DFT results

MgHf2Zr (space group Pmm2) was studied in DFT (PBEsol), where its formation energy equals 0.08 eV per atom.
CdMg2ZnS3Se (space group Cm) (+2.4% biaxial strain in the (001) plane, other dimensions held) was studied in DFT (LDA), where its hole mass (harmonic mean over directions) equals 0.403 m_e, its energy relative to the unstrained cell equals 10.50 meV/atom and its mean in-plane stress, positive in tension equals 2.947 GPa.
TiPb2NbO6 (space group Pmm2) was studied in MS2, where its density of states within about 0.2 eV of the Fermi level equals 0.266 states/eV per atom.
Au2InSnSb2 (space group R3m) (+1.5% uniaxial strain along [0001], other dimensions held) was studied in PBE+D3(BJ), where its density of states within about 0.2 eV of the Fermi level equals 0.453 states/eV per atom.
Within DFT (PBEsol), LiW2O4 (space group Fd-3m) (at 9 GPa) is found to have a volume of 9.8 Å³ per atom.
Re2AgGa (space group P4/mmm) was studied in DFT (r2SCAN), where its density equals 15.27 g/cm³, its mean distance to the nearest neighbour equals 2.634 Å, its lattice constant a equals 2.995 Å, its lattice constant c equals 6.668 Å and its mean distance from the Ga site to its 8 nearest neighbours equals 2.568 Å.
Within DFT (LDA), CuRhP (space group P-62m) (on the lattice of CuCoP) is found to have a density of states within about 0.2 eV of the Fermi level of 0.451 states/eV per atom.
Experimentally, SiO2 (amorphous) has a band gap of 8.9 eV (approximate). Within HSE06@PBE, orthorhombic tridymite (silica) (space group C2221) is found to have a calculated band gap of 7.42 eV.
Within SevenNet-l3i5 (machine-learned potential), InGa3Al2P6 (space group Pm) is found to have a shear modulus (Hill average) of 38.79 GPa, a Young's modulus (Hill average) of 98.59 GPa, a Poisson's ratio (Hill average) of 0.271, a Vickers hardness (empirical estimate) of 5.858 GPa, a longitudinal speed of sound in a polycrystal of 5.854 km/s and a transverse speed of sound in a polycrystal of 3.282 km/s.
Within DFT (PBE), InGa2AlO6 (space group Cm) (+0.8% biaxial strain in the (001) plane) is found to have an energy relative to the unstrained cell of 0.896 meV/atom and a mean in-plane stress, positive in tension of 1.817 GPa.
Measurements on AgNO3 (Pbca) find a volume of 12.97 Å³/atom (diffraction). Within DFT (PBEsol), silver nitrate (space group R-3c) is found to have a volume of 12.8 Å³ per atom.
ScInN2 (space group R-3m) was studied in SevenNet-l3i5 (machine-learned potential), where its formation energy equals -0.84 eV per atom.
In5PAs4 (space group I-4) (-3% uniaxial strain along [100]) was studied in PET-MAD-S 1.6+D3(BJ) (machine-learned potential), where its volume equals 27.2 Å³ per atom.
Ga2AlAs2Sb (space group Imm2) (-2.25% uniaxial strain along [100]) was studied in DFT (PBEsol), where its energy relative to the unstrained cell equals 4.140 meV/atom and its uniaxial stress, positive in tension equals -2.348 GPa.
Within WC, RhCu (space group Pm-3m) (at 12 GPa) is found to have a density of states within about 0.2 eV of the Fermi level of 1.960 states/eV per atom and a mean Fermi velocity of 2.722 10⁵ m/s.
C11b molybdenum disilicide (at 4 GPa) was studied in DFT (PBE), where its density of states within about 0.2 eV of the Fermi level equals 0.083 states/eV per atom.